Simulation summary

Task: estimate the r²SCAN result for Na2Fe(SO4)2 (C2).
Answer: volume per atom 12.4 Å³/atom

Q: What does r2SCAN+U give for Sr2BiFeO6 (R3)?
A: The formation energy per atom is -2.05 eV/atom.

Q: What does HSE give for ScOF (I41md)?
A: The computed minimum vertical gap between the valence and conduction bands is 6.57 eV.

Q: What does r2SCAN+U+rVV10 give for LiMnO2 (Cm)?
A: The volume per atom is 9.9 Å³/atom.
As measured, LiMnO2 (Pmmn) has a volume of 9.24 Å³/atom (diffraction).

Task: estimate the the RPA on formation and cohesion (on PBEsol's orbitals) result for SnS4 (P-1) (remark: from white Sn).
Answer: formation energy in the random phase approximation -0.28 eV/atom

Task: estimate the r²SCAN result for Ta4CN3 (P63/mmc).
Answer: computed E_g 0.00 eV

Q: What does GGA-PBE give for Li2TlSb (Fm-3m)?
A: The formation energy per atom is -0.42 eV/atom.

Q: What does r²SCAN give for MnFeGe4 (P4/nbm)?
A: The ρ_calc is 7.47 g cm⁻³, the E_compound − E_competing phases is 153 meV/atom, the crystal binding energy relative to isolated atoms is 3.83 eV/atom and the DOS(E_F) is 0.35 per eV per atom.

Q: What does GGA-PBE give for K3AuZn2As3 (P-62m)?
A: The magnetization M is 0.00 Bohr magnetons per atom.

Task: estimate the r2SCAN+U result for RbCr2F6 (P21/c) (remark: the magnetic order is undecided).
Answer: magnetization M 0.78 Bohr magnetons per atom

Task: estimate the HSE06+D3 result for CsLu2BiSe6 (Cm).
Answer: computed minimum vertical gap between the valence and conduction bands 2.24 eV, ρ_calc 6.77 g cm⁻³ and E_compound − E_competing phases 46 meV/atom

Task: estimate the r²SCAN result for Ta3VC4 (R-3m).
Answer: magnetization M 0.00 Bohr magnetons per atom